Computed values

According to r²SCAN, Zr2Be2Hg (space group Cmmm) has a volume of 16.4 Å³ per atom.
At the r²SCAN level, the (30-32) facet of Nb2ScB6 (space group P6/mmm) shows a surface energy of 2.69 J/m².
At the Boltzmann equation in r2SCAN level, CdSmCsSe3 (space group Cmcm) shows a share of the lattice thermal conductivity that is tunnelling between modes at 300 K by the Boltzmann equation in r2SCAN of 8.56 %, a ratio of the best direction's lattice thermal conductivity to the worst's at 300 K by the Boltzmann equation in r2SCAN of 4.00, a lattice thermal conductivity in its worst direction at 300 K by the Boltzmann equation in r2SCAN of 0.39 W/(m K), a mean width of the phonons, as a share of their frequency, at 300 K by the Boltzmann equation in r2SCAN of 2.59 % and a mean lattice thermal conductivity in r2SCAN at 300 K of 1 W/(m K).
According to r²SCAN, La3BiO6 (space group I213) has a bulk modulus of 101 GPa.
At the r2SCAN+rVV10 level, lead(II) selenide (space group Cmcm) shows an energy of formation of -0.63 eV per atom. As measured, PbSe (Fm-3m) has a formation enthalpy of -24.6 kcal/mol (298 K).
According to r²SCAN, TaCu2AgS4 (space group P-42m) has a shear modulus of 20 GPa and a Young's modulus of 50 GPa.
According to DD-r2SCANH with spin-orbit coupling, Ca4Sb2O9 (space group P-3c1) has an excess of the least direct gap over the band gap by DD-r2SCANH of 0.06 eV.
At the r2SCAN+U level, WMnYRbO6 (space group P2_1) shows a shear modulus of 36 GPa and a Young's modulus of 92 GPa.
According to r2SCAN+rVV10, Al2CTe (space group I-42d) has a net moment of 0.00 μB per atom.
At the HSE06 level, Zn3V2O8 (space group Cmce) shows a lattice thermal conductivity along a at 300 K by the Boltzmann equation in HSE06 of 2.07 W/(m K), a lattice thermal conductivity along b at 300 K by the Boltzmann equation in HSE06 of 2.32 W/(m K), a lattice thermal conductivity along c at 300 K by the Boltzmann equation in HSE06 of 2.82 W/(m K), a free path beyond which half of the heat is carried at 300 K by the Boltzmann equation in HSE06 of 19.6 nm, a mean lattice thermal conductivity with one isotope of each element at 300 K by the Boltzmann equation in HSE06 of 2.41 W/(m K) and a share of the heat-carrying phonons' scattering that is by four-phonon collisions at 300 K by the Boltzmann equation in HSE06 of 11.9 %.
According to r²SCAN, CuAu-ordered copper indium sulfide has a lattice thermal conductivity in its best direction at 300 K by the Boltzmann equation in r2SCAN of 9.98 W/(m K).
At the HSE06 level, CrAgF6 (space group P-1) (remark: relaxed again to a b axis 6% longer than its try's) shows a strength of the strongest infrared line in HSE06 of 1171 km/mol per formula unit, a strength per volume of all the infrared lines in HSE06 of 31.46 km/mol per Å³, a share of the strongest infrared line in the strength of all, in HSE06 of 33 % and a highest vibration at Γ, without the longitudinal shift, in HSE06 of 655 cm⁻¹.
At the r²SCAN level, double perovskite OsYSr2O6 shows a largest atomic moment of 1.37 μB, a magnetisation of 0.00 T and a lead of parallel spins over the best other order of -48 meV per magnetic atom. In experiments on OsYSr2O6 (P21/c), the ordered moment is 1.91 μB (powder, for Os, neutron diffraction).
At the r2SCAN+rVV10 level, copper disulfide (space group Pnnm) shows a least plasma energy over polarisations of 4.43 eV, a ratio of the second-greatest to the greatest of the three principal plasma energies of 0.85, a share of sunlight that a flat surface absorbs of 48 %, a transmittance of daylight through a film 10 nm thick of 84 %, a plasmonic quality −ε1/ε2 at 633 nm of 0.76 and a reflectance at 633 nm of 42 %.
According to r²SCAN, CuRuY (space group Pnma) has an energy of formation of -0.08 eV per atom.
According to r2SCAN+rVV10, HfLa3O (space group Pm-3m) has a net moment of 0.00 μB per atom.
At the HSE06 level, hexagonal La2O2S (space group P-3m1) (temperature: 300) shows a lattice thermal conductivity in its best direction at 300 K by the Boltzmann equation in HSE06 of 11.28 W/(m K), a mean lattice thermal conductivity with one isotope of each element at 300 K by the Boltzmann equation in HSE06 of 10.19 W/(m K), a share of the heat-carrying phonons' scattering that is by four-phonon collisions at 300 K by the Boltzmann equation in HSE06 of 3.9 %, a free path beyond which half of the heat is carried at 300 K by the Boltzmann equation in HSE06 of 67.6 nm, a lattice thermal conductivity along a at 300 K by the Boltzmann equation in HSE06 of 11.28 W/(m K) and a lattice thermal conductivity along b at 300 K by the Boltzmann equation in HSE06 of 11.28 W/(m K). Experiment gives it a thermal conductivity of 0.05 W/(cm K), or 5 W/(m K) (hexagonal, single crystal).
According to r²SCAN, Lu5Ni2Sb (space group I4/mcm) has a volume of 22.4 Å³ per atom.
At the HSE06 level, Zn2BaO3 (space group Immm) shows a theoretical band gap of 3.20 eV.
At the r2SCAN, with independent particles level, Bi4Tb2Li (space group P-4m2) shows a film's extinction coefficient k at 193 nm of 1.99 and a film's refractive index n at 193 nm of 1.04.
According to r²SCAN, Ga6AgCu6 (space group Immm) has a volume of 14.0 Å³ per atom.
According to the Boltzmann equation for a metal (on r2SCAN's electron-phonon coupling, with PBEsol's spin-orbit correction), MoTa4As4 (space group I4/m) has a mean free path of electrons at 300 K of 6.6 nm, a phonon-limited resistivity at 300 K of 66.04 μΩ cm, a resistivity at 300 K of a square wire 8 nm wide in r2SCAN, with any correction for spin-orbit coupling of 106.2 μΩ cm, a Drude lifetime of the electrons at 300 K in r2SCAN, with any correction for spin-orbit coupling of 13.9 fs, a ratio of the highest to the lowest resistivity by direction in r2SCAN, with any correction for spin-orbit coupling of 1.16 and a phonon-limited resistivity at 300 K along the best direction in r2SCAN, with any correction for spin-orbit coupling of 62.97 μΩ cm.
According to r²SCAN, ThCr2Si2-type Ni2PrAs2 has a mean ε2 of the transitions between bands from 800 to 2500 nm of 30.6, a mean absorption of a small sphere in water from 700 to 1350 nm of 5.7 μm² per μm³ and a mean absorption of a small sphere in water from 400 to 700 nm of 20.1 μm² per μm³.
According to phonons at Γ and the response to a field (r2SCAN), AlScCO (space group P6_3mc) has a static permittivity, as AMSET was given it of 19.2 and a polar phonon's effective energy of 77 meV.